First-principles data

TaNi6In (P4/mmm) was studied in hybrid DFT (HSE06) (remark: doubtful: it includes the strain energy of another functional's geometry), where its E<sub>form</sub> equals -0.22 eV atom⁻¹.
ScInS<sub>2</sub> (R3m, no. 160) (-2.4% (0001) biaxial strain) was studied in PET-OMAD-S (machine-learned potential), where its mean atomic volume equals 20.8 A^3/atom.
NaCd<sub>2</sub>AlSe<sub>3</sub>S (Cm, no. 8) was studied in DFT (PBEsol), where its Voigt–Reuss–Hill shear modulus equals 13.14 GPa, its Young's modulus (Voigt–Reuss–Hill average) equals 35.82 GPa, its Poisson's ratio from the Hill-averaged bulk and shear moduli equals 0.363, its longitudinal sound speed in the polycrystalline material equals 3.770 km s⁻¹ and its isotropic aggregate V<sub>S</sub> equals 1.746 km s⁻¹.
Within DFT (PBEsol), InAl<sub>2</sub>N<sub>3</sub> (P-3m1, no. 164) (+2% strain applied along the [1-100] axis) is found to have a minimum optical phonon frequency ω<sub>min</sub> at the Γ point (imaginary modes negative) of 150.6 cm⁻¹, a mean κ<sub>lat</sub> (T = 300 K) of 12.17 W/m-K, a phonon thermal conductivity perpendicular to the c-axis at room temperature of 12.86 W/m-K, a c-axis κ<sub>lat</sub> at room temperature of 10.78 W/m-K and an average κ<sub>L</sub> at room temperature (isotopically pure) of 12.18 W/m-K.
Within DFT (PBEsol), HfTi<sub>3</sub>N<sub>4</sub> (Pmmm, no. 47) is found to have a mean atomic volume of 9.9 A^3/atom.
Ti4PAsBiSb (P2/m) was studied in hybrid DFT (HSE06), where its minimum optical phonon frequency ω<sub>min</sub> at the Γ point (imaginary modes negative) equals 55.92 cm⁻¹.
In<sub>3</sub>AlNSb<sub>3</sub> (Amm2, no. 38) was studied in hybrid DFT (HSE06) (remark: without LO-TO splitting), where its highest Γ-point phonon frequency equals 456 cm⁻¹.
Mg<sub>4</sub>SSe<sub>2</sub>Te (P-4m2, no. 115) (under uniaxial strain of +1.6% in the [110] direction, other dimensions fixed) was studied in DFT (PBEsol) (remark: without LO-TO splitting), where its highest Γ-point phonon frequency equals 327 cm⁻¹.
PtAl<sub>3</sub> (Pm-3m, no. 221) was studied in DFT (r2SCAN), where its D(E) averaged from about 0.2 eV below to about 0.2 eV above E<sub>F</sub> equals 0.424 states/eV per atom, its ⟨v<sub>F</sub>⟩ equals 6.829 10⁵ m/s, its direction-averaged Drude plasma frequency equals 7.443 eV and its product of resistivity and electron mean free path, averaged over directions equals 8.252 10⁻¹⁶ Ω m².
ZrTaSi (P-62m, no. 189) was studied in DFT (r2SCAN), where its mean atomic volume equals 17.9 A^3/atom.
Within DFT-LDA, CaIr<sub>2</sub>SiGe (I4mm, no. 107) is found to have a mean atomic volume of 16.7 A^3/atom.
Within DFT (PBEsol), LuAlTa2O8 (Imm2) (remark: doubtful: two programs disagree under PBEsol) is found to have a hole effective mass (harmonic mean over directions) of 3.090 m_e.
CoNiW<sub>2</sub>P<sub>4</sub> (P-3m1, no. 164) was studied in DFT (PBEsol), where its mean atomic volume equals 13.0 A^3/atom.
full-Heusler VRu<sub>2</sub>Si (at a pressure of 10 GPa) was studied in r²SCAN-L (remark: not the ground state), where its D(E) averaged from about 0.2 eV below to about 0.2 eV above E<sub>F</sub> equals 0.600 states/eV per atom, its ⟨v<sub>F</sub>⟩ equals 2.033 10⁵ m/s, its spin polarization around the Fermi energy equals 93.87 % and its maximum spin magnetic moment on a single atom equals 0.949 μ_B.
zinc-blende ZnS (F-43m) (-2% uniaxial strain along [001]) was studied in r²SCAN+D4, where its calculated smallest valence-to-conduction band gap at the same k-point equals 2.711 eV. In experiments on unstrained ZnS (β, F-43m), the band gap is 3.6 eV (0 K).
Within PET-OMat-S (machine-learned potential), ZnNiCu (Imma, no. 74) is found to have an E<sub>form</sub> of 0.01 eV atom⁻¹.
Within DFT (PBEsol), LaY<sub>2</sub>LuO<sub>6</sub> (P3m1, no. 156) (-0.5% (0001) biaxial strain) (remark: without LO-TO splitting) is found to have a highest Γ-point phonon frequency of 545 cm⁻¹.
Sr<sub>2</sub>ScBiO<sub>6</sub> (R-3, no. 148) was studied in optPBE-vdW, where its minimum optical phonon frequency ω<sub>min</sub> at the Γ point (imaginary modes negative) equals -32.80 cm⁻¹.
rock-salt MgSe (-0.75% strain applied along the [111] axis) was studied in PET-MAD-S 1.6 (machine-learned potential), where its mean atomic volume equals 20.4 A^3/atom.
ScWB<sub>2</sub> (Amm2, no. 38) was studied in SevenNet-l3i5 (machine-learned potential), where its bulk modulus equals 187 GPa.
Within TM, ScTe (P6<sub>3</sub>/mmc, no. 194) is found to have a D(E) averaged from about 0.2 eV below to about 0.2 eV above E<sub>F</sub> of 0.546 states/eV per atom.
Ca2PF (Pmmn) was studied in r²SCANh, where its mean atomic volume equals 21.2 A^3/atom.
Within HLE16, Ba<sub>2</sub>LuAuO<sub>6</sub> (Fm-3m, no. 225) (remark: doubtful) is found to have an electron effective mass of 0.48 m_e.
Within MACE-MPA-0 (machine-learned potential), NbVF<sub>6</sub> (I4/mmm, no. 139) (+4.5% (001) biaxial strain) is found to have an ω<sub>max</sub>(Γ) of the simulation cell of 520.4 cm⁻¹, an E(ε) − E(0) of 37.79 meV/atom and an average of the two in-plane principal stresses (tension taken as positive) of 6.668 GPa.
Within hybrid DFT (HSE06), K<sub>2</sub>ZrTaO<sub>6</sub> (Fm-3m, no. 225) is found to have a bulk modulus of 172 GPa.
Within rVV10, Sr<sub>2</sub>Zn<sub>3</sub>NiSi<sub>4</sub>N<sub>2</sub> (C222, no. 21) (remark: doubtful: it includes the strain energy of another functional's geometry) is found to have a ΔH<sub>mix</sub> relative to SrNi<sub>2</sub>Si<sub>2</sub>N (I4/mmm) and SrZn<sub>2</sub>Si<sub>2</sub>N (I4/mmm) of -6.953 meV/atom.
Within DFT (r2SCAN), Ba<sub>2</sub>SrAs<sub>2</sub> (P-3m1, no. 164) (-1.5% (0001) biaxial strain) is found to have an E(ε) − E(0) of 2.684 meV/atom and an average of the two in-plane principal stresses (tension taken as positive) of -0.733 GPa.
CaRu<sub>2</sub>SiGe (I4mm, no. 107) was studied in HISS, where its minimum optical phonon frequency ω<sub>min</sub> at the Γ point (imaginary modes negative) equals 157.2 cm⁻¹.
Within HISS, BaGeN<sub>2</sub> (P4/nmm, no. 129) is found to have a minimum optical phonon frequency ω<sub>min</sub> at the Γ point (imaginary modes negative) of 72.90 cm⁻¹.
Within bond-order (force field), SC16 GaAs (Pa-3, no. 205) (remark: without LO-TO splitting) is found to have a highest Γ-point phonon frequency of 314 cm⁻¹. In experiments on GaAs (F-43m), the highest zone-centre phonon is 269.1 cm⁻¹ (polycrystal, 295 K, micro-Raman).
KAgZnSeS (P-1, no. 2) was studied in WC, where its E<sub>form</sub> equals -0.73 eV atom⁻¹.
Within HSE06+D3(BJ), Hf<sub>2</sub>TiS<sub>5</sub>Se (Cm, no. 8) (+4.5% strain applied along the [100] axis) is found to have a calculated smallest valence-to-conduction band gap at the same k-point of 1.147 eV, an E(ε) − E(0) of 4.797 meV/atom and a tension-positive uniaxial stress of 1.487 GPa.